Rb<sub>2</sub>LiFeF<sub>6</sub> (P4/mmm, #123) / r2SCAN+U / average volume per atom 14 Å3/atom [experiment: Rb2LiFeF6 (R-3m): volume 14.37 Å³/atom (diffraction)]
Cs3InBr6 (P21/c) / r2SCAN+rVV10 / average volume per atom 41 Å3/atom